Computed values

[r2SCAN] SnCd3STe3 (space group P3m1), under biaxial strain of -1.6% in the (11-20) plane (remark: doubtful: the gap is so narrow that the bands may be crossed or inverted): calculated band gap = 0.1 eV
[M06-2X] HfSn3S7Se (space group R3m): calculated band gap = 4.0 eV
[r2SCAN] SnSbSe2 (space group P21/m), biaxially strained by -1.5% in the (001) plane, cell otherwise fixed: calculated band gap = 0.0 eV
[PBEsol] SrGe2Sb2 (space group R-3m), in the unit cell of SrSn2Sb2: calculated band gap = 0.0 eV
[HSE06] K4AuI2Cl (space group Cmmm): calculated band gap = 3.6 eV
[HSEsol] Ta2Ru7Co (space group P3m1): calculated band gap = 0.0 eV
[evGW@r2SCAN] La2CdPtO6 (space group R-3), +2.4% axial strain along [1-100] at fixed cross-section: calculated band gap = 4.0 eV
[LDA] tellurium(VI) oxide (space group R-3c), -2.4% axial strain along [0001] at fixed cross-section: calculated band gap = 1.7 eV [expt.: unstrained TeO3 (R-3c): optical gap 3.1 eV (at an unstated temperature, by diffuse reflectance)]